cobalt nickel silicide CoNi₃Si₄ (space group R3, rhombohedral) by WC → calculated band gap Eg 0.00 eV
Ga2AlSb3 (space group Cm) by PET-OMat-S (machine-learned potential) → formation energy -0.14 eV/atom
lead bismuth selenide Pb₇Bi₄Se₁₃ (space group C2/m, monoclinic), [100] axis strained uniaxially by +1% by DFT-PBEsol → average volume per atom 28.6 Å3/atom; vs observed: unstrained Pb7Bi4Se13 (C2/m): volume 28.80 Å³/atom (300 K, diffraction)
ordered Ba₀.₅Ca₀.₅TiO₃ (space group P4/mmm, tetragonal), +4.5% isotropic strain within the (110) plane by rigid-ion Morse (force field) → average volume per atom 12.9 Å3/atom
TiSi₃O₈ (space group P3m1, trigonal) by DFT-PBE → calculated band gap Eg 4.28 eV
ordered Ca₀.₅Sr₀.₅TiO₃ (space group P4mm, tetragonal), +1.5% isotropic strain within the (001) plane by DFT-PBE → calculated band gap Eg 1.79 eV
Hg₂SO₄ (space group P2/c, monoclinic) by r2SCAN+D3(BJ) → a 6.336 Å, b 4.390 Å, c 8.366 Å, theoretical density 7.103 g cm⁻³, mean NN distance 1.688 Å, β (conventional cell) 92.41 °; vs observed: a = 6.28, b = 4.427, c = 8.367 Å (X-ray diffraction, on the paper's own axes)
MgGe₂O₅ (space group Cmcm, orthorhombic) by LAK (remark: doubtful: it includes the strain energy of another functional's geometry) → formation energy -2.13 eV/atom
Nb₃AsP₂ (space group Cm, monoclinic), +2.25% (001) biaxial strain, out-of-plane dimension fixed by DFT-PBE → calculated band gap Eg 0.00 eV
zinc hafnium tin oxide Zn₂HfSnO₆ (space group P2₁/c, monoclinic), +3% isotropic strain within the (010) plane by DFT-PBEsol → electron effective mass 0.26 m₀
NiAg3In8 (space group C2), +1% uniaxial strain along [001], other dimensions held by DFT-PBEsol (remark: doubtful) → DOS within ~0.4 eV of EF 0.382 states/eV per atom
fluorite-type LuH₂, +1% (111) biaxial strain, out-of-plane dimension fixed by CHGNet 0.3.0 (machine-learned potential) → strain-induced change in total energy 1.211 meV/atom, average in-plane normal stress (+ tensile, − compressive) 1.668 GPa
CoNiSi4 (space group C2/m), -1.5% biaxial strain in the (001) plane by DFT-PBEsol → DOS within ~0.4 eV of EF 0.174 states/eV per atom, strain-induced change in total energy 5.201 meV/atom, average in-plane normal stress (+ tensile, − compressive) -4.480 GPa
Sr2MnFeO6 (space group P4/mmm) by DFT-PBEsol → average volume per atom 11.0 Å3/atom
In₃Ga₃P₄Sb₂ (space group Cm, monoclinic) by DFT (r2SCAN) (remark: doubtful: it includes the strain energy of another functional's geometry) → formation energy -0.32 eV/atom
WSSe, atomically thin sheet by PET-MAD-S 1.6 (machine-learned potential) → minimum optical phonon frequency ω_min at the Γ point (imaginary modes negative) 187.9 1/cm
defect chalcopyrite CdAl₂S₄, 2 GPa by DFT-PBEsol → minimum optical phonon frequency ω_min at the Γ point (imaginary modes negative) 87.94 1/cm, mean electronic dielectric constant ε∞ 5.474, orientationally averaged refractive index in the long-wavelength limit 2.340, extraordinary minus ordinary refractive index -0.027
In3GaSe4 (space group P3m1), +2.4% uniaxial strain along [1-100] by PET-OMat-S+D3(BJ) (machine-learned potential) → average volume per atom 28.5 Å3/atom
NbSi₃C₂Ge₂ (space group Amm2, orthorhombic) by DFT-PBE → DOS within ~0.2 eV of EF 0.326 states/eV per atom
TmFeGe (space group Pmc21) by DFT-PBE → formation energy -0.52 eV/atom
B₂PN, atomically thin sheet, uniaxial ε = -0.8% along the shortest lattice translation by DFT-PBE (remark: doubtful: the differences between the cells may be largely numerical noise or rounding) → electron effective mass 0.56 m₀
InGaPAs (space group P3m1), +5.4% shear strain between [1-100] and [11-20] by PBE0 (remark: doubtful: the step to a band edge, which was taken from another method's bands, may not hold here) → calculated Eg^dir 0.570 eV
PrOCl (space group P4/nmm, tetragonal) by DFT-PBEsol → highest spin magnetic moment among all atomic sites 1.903 μ_B
TeSe5 (space group C2), +2.4% biaxial strain in the (001) plane by PBE+D3(BJ) → electron effective mass 0.11 m₀